compound, symmetry, case, method, volume [Å³ per atom], experimental value
O10 P2 Ta1 V1, P4/n, -, r²SCAN, 12, -
Cs1 Se4 Y1 Zn2, P-3m1, no spin, r2SCAN+rVV10, 27, -
Ge1 Li2 Mg1 Se4, Pmn2_1, -, r2SCAN+rVV10, 24, -
Hf1 N1 V2, P4/nmm, -, r2SCAN+rVV10, 13, -
C1 Sn2 Y4, I4/mmm, -, r²SCAN, 26, -
As3 Pa2 Rb1, P-3m1, -, PBE, 29, -
C14 YMg2, P63/mmc, -, r²SCAN, 26, volume 25.65 Å³/atom (diffraction)
Ca2 I1 O4 P1, P2_1/c, -, r²SCAN, 18, -
Mg4ZnO5, I4/m, -, r²SCAN, 9, -
Rh4As3Te2, R3m, -, r²SCAN, 20, -
B4 Co4 Sc1, I4_1/acd, -, r²SCAN, 9, -
Mg1 O4 Sb2, P4_2/mbc, -, r²SCAN, 15, -
Sb2 Th1, P4/nmm, -, PBE, 30, volume 28.97 Å³/atom (diffraction)
Cu2 P2 Zr1, P-3m1, -, r2SCAN+rVV10, 15, -
Ga1 H1 Si1 Yb1, P3m1, -, r²SCAN, 16, -
IrTe2, P-1, -, r²SCAN, 25, "IrTe2 (C2): volume 23.77 Å³/atom (100 K, diffraction)"
Ag9 Ga1 S4 Te2, P2_13, -, r2SCAN+rVV10, 21, -
TbRhTl, P-62m, -, r²SCAN, 22, -
ScPS4, C2/m, -, r2SCAN+rVV10, 23, -
Al1 Ga15 H16 O32, P2, -, r²SCAN, 8, -
cubic ReO3, -, -, r²SCAN, 13, volume 13.02 Å³/atom (diffraction)
LaNiGa3, I4mm, -, r²SCAN, 19, -
I1 In1 O6 Sr1, P312, -, HSE06+D3, 14, -
F3 Hg1 Na1, Pnma, -, r²SCAN, 15, -
Ca1 Mg1 Si1, I4/mmm, -, r²SCAN, 23, "Ca1 Mg1 Si1 (Pnma): volume 22.93 Å³/atom (296 K, diffraction)"
Na3BS3, C2/c, -, r2SCAN+rVV10, 20, volume 20.90 Å³/atom (diffraction)
GdY2Zn3, P-3m1, -, r²SCAN, 23, -
Lu1 Na1 O2, P-3m1, -, PBEsol, 13, -
trirutile-type Bi2MgO6, -, -, r2SCANh, 13, -
B1 TbTe, -, -, r²SCAN, 29, volume 28.40 Å³/atom (diffraction)
CsPt2Cd, P63/mmc, -, PBE, 31, -
Ca1 O2 Zn1, Pnma, -, r²SCAN, 12, -